First-principles data

We ran DFT-PBEsol on pyrite PtP₂ and found that its volume is 15.4 Å³/atom. Experiment gives it a volume of 15.40 Å³/atom (diffraction). We ran PBEsol+D3(BJ) on CuI (No. 156) and found that its hole mass (harmonic mean over directions) is 0.624 m_e. When CuI (γ, F-43m) is measured, the hole mass is 1.4 m_e. When the (100) surface of SnZrSr₂O₆ (No. 87) (slab thickness = 11.6 Å) is calculated with DFT-PBE, the mean distance to the nearest neighbour is 2.145 Å, the distance between the film's outermost nuclei is 10.83 Å and the shortest distance between two atoms is 1.935 Å. We ran DFT-PBEsol on the (110) surface of TaRu2Al (P4/mmm) (6.5 Å film) and found that its surface energy is 2.71 J/m2.